Simulation summary

- cubic Co1 Cu1 In1 Ti1 (F4̄3m): HSE06 hybrid DFT volume per atom 14.2 Å³ per atom
- 2H-WS₂, uniaxial [11̄00] strain of -1.5%: r2SCAN+rVV10 volume per atom 18.0 Å³ per atom [experimental value: unstrained WS2 (P63/mmc): volume 17.68 Å³/atom (diffraction)]
- orthorhombic Bi1 In2 O6 Sb1 (Pmn2₁), uniaxial [001] strain of +1%: r2SCAN meta-GGA volume per atom 13.7 Å³ per atom
- rhombohedral As2 Bi3 Ga2 In3 (R3m): GGA-PBEsol volume per atom 31.4 Å³ per atom